Simulation summary

1. Ir2Ta, (010)-oriented film, approximately 12 Å thick: vdW-DF2 vacuum work function 4.67 eV
2. Hf12IrPt3 (space group Fm-3): PET-MAD-S 1.6 (machine-learned potential) bulk modulus 127 GPa
3. B2O6PbRa (space group R-3), Al(B), 1 in every 8 substituted: HSE (remark: doubtful) calculated max. energy gap near EF 3.092 eV
4. Cl4KOOs, free-standing 2D crystal: mBEEF vacuum work function 7.16 eV
5. Cs2PtSSe (space group Imm2): SevenNet-0 (machine-learned potential) formation energy from the elements -0.90 eV atom⁻¹
6. stibnite Sb2S3 (space group Pnma): r²SCAN+rVV10 lattice parameter along the a axis 11.47 Å, lattice constant b 3.839 Å, unit-cell edge length c 11.21 Å [measured: a = 11.282, b = 3.83, c = 11.225 Å (diffraction, on the paper's own axes)]
7. Pt2Se3Te (space group P1), neutral Pt(Te) (site 2 of 2), supercell size: 36 atoms: rVV10 density of states within about 0.4 eV of the Fermi energy 0.308 states/eV per atom
8. BaLa2Pt (space group R-3m): r²SCAN lattice parameter along the a axis 4.313 Å, unit-cell edge length c 31.23 Å
9. Co4AgSe8 (space group F-43m), (001) surface, 14.9 Å film: HSE calculated E_gap 0.00 eV
10. Si2TiZr2(100) (space group P4/mbm), film 3.4 angstroms in thickness: LDA (remark: doubtful: it includes the strain energy of another functional's geometry) γ_surf 2.68 J m⁻²
11. Mg3S5Te3Zn5 (space group P3m1), Ga(Zn) (site 5 of 5), 1 in every 15 substituted: r²SCAN lattice parameter along the a axis 4.076 Å, unit-cell edge length c 26.98 Å, average distance from the dopant site to its 4 nearest neighbors 2.713 Å, relative variation of the volume per atom 0.498 %
12. In2Ga3P3Sb2 (space group Cm): r²SCAN lattice parameter along the a axis 7.217 Å, lattice constant b 4.167 Å, unit-cell edge length c 17.34 Å
13. AlLi2Pt(110) (space group F-43m), film 10.6 angstroms in thickness: r²SCAN calculated E_gap 0.00 eV
14. Ca2CuIrN (space group P4/mmm), neutral V(Cu), supercell size: 30 atoms: r²SCAN density of states within about 0.4 eV of the Fermi energy 0.367 states/eV per atom
15. OSi3Ti5 (space group P63/mcm): LDA density of states within about 0.4 eV of the Fermi energy 0.559 states/eV per atom
16. MoV (space group Fd-3m), neutral Vac(Mo), supercell size: 32 atoms: vdW-DF3-opt2 density of states within about 0.4 eV of the Fermi energy 1.004 states/eV per atom